According to PBEsol, half-Heusler TaCoSn has a crystallographic density D_x of 11.65 g cm⁻³, an avg. NN distance r_NN of 2.551 Å, a lattice constant a of 5.890 Å and an average Ta-site bond length (4 nearest neighbors) of 2.551 Å. Experimentally, TaCoSn (F-43m) has a = 5.94 Å.
At the PBEsol level, rock-salt TaC (Fm-3m) (+1.2% uniaxial strain along [001]) shows a crystallographic density D_x of 14.53 g cm⁻³, an avg. NN distance r_NN of 2.215 Å, a shortest Ta nearest-neighbour distance of 2.215 Å, a longest Ta–X distance (X = first-shell neighbor) of 2.247 Å and a mean strain normal to the load axis of -0.208 %. As measured, unstrained TaC (Fm-3m) has a density of 14.48 g/cm³ (theoretical (fully dense)).
At the PBEsol level, MoAs (I4_1md) shows a crystallographic density D_x of 8.918 g cm⁻³, an avg. NN distance r_NN of 2.535 Å, a lattice constant a of 3.326 Å, a c of 11.50 Å and an average Mo-site bond length (6 nearest neighbors) of 2.539 Å.
According to PBEsol, Ir3Pd (Pm-3m) has a crystallographic density D_x of 20.01 g cm⁻³, an avg. NN distance r_NN of 2.716 Å, a lattice constant a of 3.841 Å, an average bond length from Pd to its 12 closest atoms of 2.716 Å and an average bond length from Ir to its 12 closest atoms of 2.716 Å.
According to PBEsol, ordered AlP0.75As0.25 (P-4m2) has a crystallographic density D_x of 2.718 g cm⁻³, an avg. NN distance r_NN of 2.384 Å, a lattice constant a of 3.908 Å, a c of 11.03 Å and an average Al-site bond length (4 nearest neighbors) of 2.392 Å.
According to PBEsol, ordered Zr0.25Ti0.75N (Pm-3m) has a crystallographic density D_x of 6.008 g cm⁻³, an avg. NN distance r_NN of 2.158 Å, a lattice constant a of 4.316 Å, an average bond length from Ti to its 6 closest atoms of 2.158 Å and an average bond length from Zr to its 6 closest atoms of 2.158 Å.
According to PBEsol, NiPt3Al4 (Im-3m) has a crystallographic density D_x of 11.33 g cm⁻³, an avg. NN distance r_NN of 2.616 Å, a lattice constant a of 6.041 Å, an average bond length from Ni to its 8 closest atoms of 2.616 Å and an average bond length from Pt to its 8 closest atoms of 2.616 Å.
At the r2SCAN level, PtGe (P6_3mc) shows a crystallographic density D_x of 12.29 g cm⁻³, an avg. NN distance r_NN of 2.462 Å, a lattice constant a of 3.175 Å, a c of 8.282 Å and an average Pt-site bond length (4 nearest neighbors) of 2.471 Å.
According to rev-vdW-DF2, BSb (Fmm2) has a crystallographic density D_x of 4.673 g cm⁻³, an avg. NN distance r_NN of 2.145 Å, a lattice constant a of 3.735 Å, a c of 6.431 Å and an average Sb-site bond length (3 nearest neighbors) of 2.150 Å.
According to PBEsol, NbVIr6 (Fm-3m) has a crystallographic density D_x of 18.99 g cm⁻³, an avg. NN distance r_NN of 2.717 Å, a lattice constant a of 7.684 Å, an average bond length from Nb to its 12 closest atoms of 2.717 Å and an average bond length from V to its 12 closest atoms of 2.717 Å.
According to PBEsol, GaCuS2 (P3m1) has a crystallographic density D_x of 4.918 g cm⁻³, an avg. NN distance r_NN of 2.273 Å, a lattice constant a of 3.535 Å, a c of 6.158 Å and an average Ga-site bond length (6 nearest neighbors) of 2.482 Å. Measurements on GaCuS2 (I-42d) find a density of 4.45 g/cm³ (single crystal).
According to PBEsol, BeZnS2 (P63mc) has a crystallographic density D_x of 3.445 g cm⁻³, an avg. NN distance r_NN of 2.157 Å, a lattice constant a of 3.599 Å, a c of 11.90 Å and an average Be-site bond length (4 nearest neighbors) of 2.154 Å.
At the PBEsol level, ZrPtSi (F-43m) shows a crystallographic density D_x of 9.353 g cm⁻³, an avg. NN distance r_NN of 2.627 Å, a lattice constant a of 6.067 Å and an average Zr-site bond length (4 nearest neighbors) of 2.627 Å.
At the PBEsol level, Ir3RhAl4 (Im-3m) shows a crystallographic density D_x of 12.28 g cm⁻³, an avg. NN distance r_NN of 2.586 Å, a lattice constant a of 5.972 Å, an average bond length from Ir to its 8 closest atoms of 2.586 Å and an average bond length from Rh to its 8 closest atoms of 2.586 Å.
According to PBEsol, NaPb3 (Pm-3m) has a crystallographic density D_x of 9.382 g cm⁻³, an avg. NN distance r_NN of 3.430 Å, a lattice constant a of 4.850 Å and an average Na-site bond length (12 nearest neighbors) of 3.430 Å. When NaPb3 (Pm-3m) is measured, a = 4.87 Å (L1_2).
According to PBEsol, half-Heusler ScNiSb (+2.25% biaxial strain in the (001) plane) has a crystallographic density D_x of 6.593 g cm⁻³, an avg. NN distance r_NN of 2.642 Å, a shortest Ni nearest-neighbour distance of 2.642 Å, a longest Ni–X distance (X = first-shell neighbor) of 2.642 Å and a lattice strain perpendicular to the (001) planes of -1.225 %.